Simulation summary

AM05 predicts that LaCu2 (space group #191) has a density of states within about 0.2 eV of the Fermi energy of 0.585 states/eV per atom and an average Fermi velocity of 5.585 10⁵ m/s.
WC gives a (010)-oriented TiSiO4 surface (space group #26) (15.3 Å film) (remark: doubtful: it includes the strain energy of another functional's geometry) a surface energy γ of 1.33 J m⁻².
r2SCAN meta-GGA gives Tl4Al4P4Sb3As (space group P3m1) a D_calc of 5.687 g/cc, an average nearest-neighbour interatomic distance of 2.557 Å, a lattice parameter along the a axis of 8.409 Å, a lattice parameter c of 7.102 Å, an average distance from As to its 4 nearest neighbors of 2.604 Å and an average distance from Sb to its 4 nearest neighbors of 2.736 Å.
DFT (PBEsol) gives InGaAlAsSb2 (space group #21) an average volume per atom of 22.8 Å3/atom.
optB88-vdW predicts that La2Ru6Si3Ge (space group #187) has a density of states within about 0.4 eV of the Fermi energy of 0.846 states/eV per atom.
DFT-LDA predicts that GaSbP6 (space group #160) (remark: doubtful: it includes the strain energy of another functional's geometry) has a ΔEf of -0.02 eV atom⁻¹.
DFT (PBEsol) gives Si2Ge (space group Pm) a ΔEf of 0.29 eV atom⁻¹.
DFT (PBE) predicts that Ga substituting for Al (site 3 of 5) in WMoAl10 (space group P312) (1 in 30) has a lattice parameter along the a axis of 4.917 Å, a lattice parameter c of 8.870 Å, an average bond length at the dopant site (12 nearest neighbors) of 2.800 Å and a relative variation of the volume per atom of 0.062 %.
DFT (PBEsol) predicts that Th2AsPTe2 (space group P-4m2) has an average volume per atom of 25.9 Å3/atom.
DFT (PBEsol) gives a Pb substitutional on Cu (PbCu) in SrCaCu2Sb2 (space group #164) (1 in 8) a density of states within about 0.4 eV of the Fermi energy of 0.211 states/eV per atom.
r2SCAN+rVV10 gives Zn substituting for In in InGa3As4 (space group Amm2) (1 in 4) a substitution energy of 0.43 eV.
DFT (PBE) gives YNbSi4 (space group #38) a density of states within about 0.4 eV of the Fermi energy of 0.289 states/eV per atom.
DFT (PBEsol) gives neutral Hg on the Se site (HgSe) in zinc blende HgSe (space group #216) (32-atom cell) an avg. 1NN radial relaxation around the defect (+ outward, − inward) of 0.213 Å and a largest displacement of a host atom of 0.213 Å.
MACE-MPA-0 (machine-learned potential) gives Ga4Sb3P (space group #215) an average volume per atom of 27.3 Å3/atom.
PW91 predicts that a Cl substitutional on O (ClO) (next to 2 Zr) in Ba2ZrTiO6 (space group #99) (1 in 24) has a calculated widest gap in the density of states around EF of 2.507 eV and a calculated E_LUMO − E_HOMO of 0.000 eV. As measured, undoped Ba2ZrTiO6 (alloy, Pm-3m) has a band gap of 3.3 eV (diffuse reflectance).
DFT (PBE) gives a (101)-oriented Sr2Cu6P5 surface (space group #139) (12.2 Å film) a density of states within about 0.2 eV of the Fermi energy of 0.271 states/eV per atom.
PET-OMat-S (machine-learned potential) gives a (11-20)-oriented Si2CGe surface (space group #156) (7.1 Å film) a surface energy γ of 0.85 J m⁻².
DFT (PBE) gives a (100)-oriented RbMoRuAs2 surface (space group #119) (5.8 Å film) a workfunction of 3.64 eV.
PET-OMAD-S (machine-learned potential) gives a (001)-oriented diamond-cubic Ge surface (space group #227) (10.1 Å film, hydrogen-capped) a surface formation energy with respect to the bulk and H2 molecules of 0.543 J m⁻².
DFT (PBEsol) predicts that zircon-type YVO4 has a maximum zone-centre phonon frequency ω_max of the modelled cell of 899.7 cm^-1.
optB86b-vdW predicts that Ti2CSn MAX phase (space group #194) (under +1.6% of biaxial strain in the (0001) plane (on the ordered crystal's own axes)) has a density of states within about 0.4 eV of the Fermi energy of 0.504 states/eV per atom.
DFT (PBEsol) gives the (010) surface of TiPtSi (space group Pnma) (5.7 Å film) a workfunction of 4.41 eV.
DFT (PBEsol) predicts that a (11-20)-oriented SrIn2As2 surface (space group #194) (8.6 Å film) has a VBM depth below vacuum of 3.65 eV.
r2SCAN+D3(BJ) predicts that an atomically thin sheet of InSbSeTe2 (space group #160) (1 layer) (remark: doubtful) has an electron affinity (EA) of 5.18 eV.
PET-OMAD-S (machine-learned potential) gives a (10-10)-oriented wurtzite AlSb surface (7.5 Å film) a surface energy γ of 0.53 J m⁻².
SevenNet-l3i5 (machine-learned potential) gives a neutral missing Sn atom (VSn) in cubic BaSnO3 (space group #221) (40-atom cell, from the pure elements) an E_f of 9.41 eV.
r2SCAN meta-GGA gives Mg2Cd2SeTe3 (space group #5) a calculated widest gap in the density of states around EF of 1.967 eV and a calculated E_LUMO − E_HOMO of 1.967 eV.
DFT (PBEsol) gives a Sb substitutional on Ge (SbGe) in CaSiGe (space group #160) (12.5% Sb) a density of states within about 0.4 eV of the Fermi energy of 0.310 states/eV per atom.
PBEsol+D3(BJ) predicts that a neutral O vacancy (next to 4 La) in La2Sn2O7 (space group Fd-3m) (44-atom cell, from the pure elements) has an E_f of 7.36 eV.
DFT (PBE) gives B20 CoGe an average volume per atom of 12.5 Å3/atom.
DFT (PBE) predicts that an O substitutional on Cl (OCl) (site 2 of 4) in BaMgF2Cl2 (space group #8) (1 in 8) has a substitution energy of 1.79 eV.
DFT (PBEsol) predicts that CoPt2Si6 (space group Immm) has an average volume per atom of 14.7 Å3/atom.